With DFT-r2SCAN, we obtain for a substitutional Ag impurity at the Sr site (8-fold site) in monoclinic Sr2SiO4 (1/8 substitution) a total spin magnetic moment of the cell of 1 μB and a largest local spin magnetic moment μ_spin of 0.432 μB.
Calculations on a substitutional Zn impurity at the Ni site (site 2 of 5) in Ga3Ni12V (P4/mmm) (4.17% Zn-doped) with DFT-PBEsol (remark: doubtful) yield a DOS near E_F (about ±0.4 eV) of 0.816 states/eV per atom, a total spin magnetic moment of the cell of 0.000 μB and a largest local spin magnetic moment μ_spin of 0.000 μB.
Calculations on neutral Ti on the Al site in Al2AgTi (P4/mmm) (32-site supercell) with DFT-r2SCAN yield a DOS near E_F (about ±0.4 eV) of 0.519 states/eV per atom.
With HSE06+D3(BJ), we obtain for a neutral vacant S site (next to 1 Hf and 2 Zr) in ordered Hf0.25Zr0.75SSe (P3m1) (pure-element reservoirs, 36-atom supercell) (remark: doubtful: it includes the strain energy of another functional's geometry) an E_form of 4.42 eV.
Calculations on a sheet of Mo2Nb2O11 (R-3m) (1L) with rVV10 yield an effective mass of electrons of 0.61 m0.
Calculations on Sn2AgSb (R-3m) with DFT-PBEsol yield a B_0 of 62 GPa.
Calculations on a neutral K-on-Cs antisite in Cs2K2CdP2 (R-3m) (49-atom cell, from the pure elements) with DFT-r2SCAN yield an E_form of 0.06 eV.
With r2SCAN+rVV10, we obtain for the (1 1 0) surface of GaCuOS (P21/c) (8.9 Å thick film) a theoretical electronic band gap of 1.62 eV.
Calculations on the (1 1 0) surface of VCo (Pm-3m) (8.1 Å thick film) with N12 yield a DOS near E_F (about ±0.2 eV) of 1.321 states/eV per atom, a spin polarization near E_F of 31.15 % and a largest local spin magnetic moment μ_spin of 1.148 μB.
With DFT-r2SCAN, we obtain for PdMn2Sc3Ge3 (Amm2) (remark: not the ground state; doubtful) a lowest optical phonon frequency at Γ (imaginary shown as negative) of 93.47 cm⁻¹.
Calculations on the (1 1 0) surface of Cr3Ca2O8 (C2/m) (10.2 Å thick film) with DFT-HSE06 (remark: doubtful: it includes the strain energy of another functional's geometry) yield a surface energy per unit area of 0.84 J m⁻².
With DFT-r2SCAN, we obtain for a substitutional Ir impurity at the Bi site in BiAlBa2O6 (Fm-3m) (1/4 substitution) (remark: doubtful: the moment doesn't fit the electron count, so bands are partly filled on this k-mesh) a total spin magnetic moment of the cell of 2.496 μB and a largest local spin magnetic moment μ_spin of 1.288 μB.
Calculations on a substitutional Cl impurity at the Se site (site 1 of 8) in a sheet of ordered Hf0.6Ti0.4Se1.6Te0.4 (1/16 substitution) with r2SCAN+D3(BJ) yield a substitution energy of -0.81 eV.
Calculations on the (1 1 0) surface of Cu3CoSc4 (P4/mmm) (6.7 Å thick film) with HISS yield a magnetic moment of 0.12 μB per atom.
With AM05, we obtain for the (10-10) surface of Sn3Ru2Ti3 (P-62m) (6.3 Å thick film) an E_vac − E_F of 3.82 eV.
Calculations on a neutral Cr interstitial in CrBiF6 (R-3) (pure-element reservoirs, 32-atom supercell) with AM05 (remark: doubtful: it includes the strain energy of another functional's geometry) yield an E_form of 2.73 eV.
With r2SCAN+D3(BJ)-ATM, we obtain for the (1 0 0) surface of TlSe-type In0.5Ga0.5Se (8.1 Å thick film) an E_vac − E_F of 5.12 eV.
Calculations on a neutral Ge-on-Ag antisite (site 2 of 2) in Pd12Ag3Ge (P4/mmm) (32-atom cell) with DFT-r2SCAN yield a DOS near E_F (about ±0.4 eV) of 0.746 states/eV per atom.
With DFT-PBEsol, we obtain for a substitutional Re impurity at the Ti site in TiS2 (I41/amd) (1/8 substitution) (remark: doubtful) a total spin magnetic moment of the cell of 0.420 μB and a largest local spin magnetic moment μ_spin of 0.157 μB.
Calculations on the (10-10) surface of Pb2Ti6O (P-3m1) (5.1 Å thick film) with MACE-MPA-0 (machine-learned potential) yield a surface energy per unit area of 1.18 J m⁻².
Calculations on a substitutional I impurity at the Te site (3-fold site) in Mo3Te4 (R-3) (1/16 substitution) with DFT-r2SCAN yield a substitution energy of -0.38 eV.
Calculations on Ga4Zn5Ca2Sr (C2) with PET-OMat-S (machine-learned potential) yield a B_0 of 47 GPa.
Calculations on a neutral N interstitial in ScIn6GaN8 (Pm) (32-atom cell, from the pure elements) with SevenNet-l3i5 (machine-learned potential) (remark: doubtful) yield an E_form of 1.22 eV.
Calculations on Ta substituting for Mg in bridgmanite (MgSiO3) (Pnma) (1 in 8) with TM (remark: doubtful: it includes the strain energy of another functional's geometry) yield a substitution energy of 8.31 eV.
Calculations on a (11-20) film of SnAuBa (thickness: approx. 12 Å) with TM yield an E_vac − E_F of 3.49 eV.
With DFT (LDA), we obtain for the (11-20) surface of Be2CaP2 (P-3m1) (9.3 Å thick film) (remark: doubtful: it includes the strain energy of another functional's geometry) a surface energy per unit area of 0.97 J m⁻².
Calculations on the (1 0 0) surface of Cu2GeSe3 (Cmc21) (11.7 Å thick film) with DFT-HSE06 yield a theoretical minimum direct band gap of 1.374 eV. When bulk Cu2GeSe3 (Imm2) is measured, the band gap is 0.78 eV.
With MACE-MPA-0 (machine-learned potential), we obtain for the (1 1 0) surface of Ni4Rh (I4/mmm) (5.4 Å thick film) a surface energy per unit area of 2.30 J m⁻².
With DFT (LDA), we obtain for a neutral Te-on-Cd antisite (next to 2 Se and 2 Te) in Cd3Zn2Se4Te (Imm2) (30-atom cell, from the pure elements) (remark: doubtful: it includes the strain energy of another functional's geometry) an E_form of 2.09 eV.
With DFT-HSE06, we obtain for a neutral vacant O site (site 2 of 8) in ordered Mg0.25Cd0.375Zn0.375O (Pm) (32-site supercell) a theoretical largest E_g near the Fermi energy of 1.266 eV and a theoretical electronic gap between occupied and empty levels of 1.266 eV.
Calculations on wurtzite-stannite ZnAg2SiS4 with DFT-r2SCAN yield a formation energy of -0.62 eV/atom.
With LAK, we obtain for a neutral Si interstitial in CoNi3Si8 (Cmmm) (24-atom cell, from the pure elements) (remark: doubtful: it includes the strain energy of another functional's geometry) an E_form of 5.32 eV.